First-principles data

[PBEsol+D3(BJ)] ZnMgGe2As4 (space group I-4): hole effective mass (harmonic mean over directions) = 0.084 m_e, G_Hill = 30.49 GPa, Hill-averaged Young's modulus = 79.76 GPa, ω_max(Γ) of the simulation cell = 326.9 cm^-1, mixing enthalpy with respect to I-42d MgGeAs2 and I-42d ZnGeAs2 = 10.13 meV atom⁻¹, Poisson's ratio (Voigt–Reuss–Hill average) = 0.308
[PBEsol] MgAg2SnSe4 (space group P-42m) (remark: without LO-TO splitting): highest Γ-point phonon frequency = 281 cm^-1
[PBEsol] rubidium potassium technetium oxide Rb2KTcO4 (space group I-4), under an applied pressure of 2.5 GPa: calculated minimum direct band gap = 1.226 eV
[BEEF-vdW] AlSn3Cu2 intermetallic (space group Fmm2), -1.2% [010] uniaxial strain: volume = 20 Å^3/atom
[LDA] lithium magnesium titanium selenide Li2MgTiSe4 (space group I-4): hole effective mass (harmonic mean over directions) = 1.154 m_e
[PBE0] ZnCdSi2As4 (space group I-4), +1% equibiaxial strain in (100): lowest optical phonon frequency at Γ (imaginary shown as negative) = 65.39 cm^-1
[SG4] MgAg3 intermetallic (space group I4/mmm): calculated VBM–CBM gap = 0.0 eV
[PBEsol] chalcopyrite ZnSiP2 (remark: without LO-TO splitting): highest Γ-point phonon frequency = 483 cm^-1; vs expt.: highest zone-centre phonon = 494 cm⁻¹ (optical phonon spectroscopy)
[r²SCAN+D3(BJ)-ATM] Ti2HfSiC4 (space group P3m1), -0.8% equibiaxial strain in (0001) (remark: doubtful): ε_s = 22
[optPBE-vdW] Sn3Ge2Pb7 (space group Cm): N(E) within ~0.4 eV of E_F = 0.255 states/eV per atom
[PBEsol+DMFT] cobalt germanide CoGe2 (space group Pnnm), same cell size and shape as IrGe2: maximum PM-phase persistent d-shell moment = 0.266 Bohr magnetons, highest instantaneous on-site magnetic moment of the d electrons = 1.373 Bohr magnetons, quasiparticle mass enhancement = 1.411
[PBEsol] AgSn intermetallic (space group Cmcm): N(E) within ~0.2 eV of E_F = 0.369 states/eV per atom, ⟨v_F⟩ = 10.07 10⁵ m/s, polarization-averaged intraband plasma energy = 7.478 eV, ρ × λ (directional average) = 10.40 10⁻¹⁶ Ω m²
[HSE06] α-MoB, +1.6% equibiaxial strain in (100): volume = 10 Å^3/atom; vs expt.: unstrained MoB (I41/amd): volume = 10.23 Å³/atom (diffraction)
[PBEsol] Mg3Pt2In intermetallic (space group P4/mmm): calculated VBM–CBM gap = 0.0 eV
[AM05] Hf3Zn2Ga intermetallic (space group P-3m1): N(E) within ~0.2 eV of E_F = 0.655 states/eV per atom
[SevenNet-l3i5 (machine-learned potential)] HgGaAlS3Se (space group P1): compression modulus = 35 GPa
[r2SCAN] V2MoCr intermetallic (space group F-43m): lattice constant a = 5.965 angstrom, theoretical density = 7.819 g/cm^3, average nearest-neighbor distance = 2.583 angstrom
[r²SCAN+D3(BJ)] Zr2PSe2 (space group C2/m): N(E) within ~0.4 eV of E_F = 0.306 states/eV per atom, ω_max(Γ) of the simulation cell = 377.4 cm^-1
[PBEsol] CsIF (space group I4/mmm) (remark: without LO-TO splitting): highest Γ-point phonon frequency = 252 cm^-1
[PBEsol] RuAl5 intermetallic (space group Pmmm): N(E) within ~0.2 eV of E_F = 0.404 states/eV per atom
[PBEsol] LuTi2InC (space group P4/mmm): enthalpy of formation = -0.5 eV atom⁻¹
[r²SCAN+D3(BJ)-ATM] Mg3TiAg4 intermetallic (space group P4/mmm): enthalpy of formation = -0.1 eV atom⁻¹
[mBEEF] MoPd3 intermetallic (space group Pmm2): N(E) within ~0.2 eV of E_F = 1.079 states/eV per atom, ⟨v_F⟩ = 3.161 10⁵ m/s
[CHGNet 0.3.0+D3(BJ) (machine-learned potential)] barium lead tungsten oxide BaPbWO6 (space group P312): lowest optical phonon frequency at Γ (imaginary shown as negative) = 81.96 cm^-1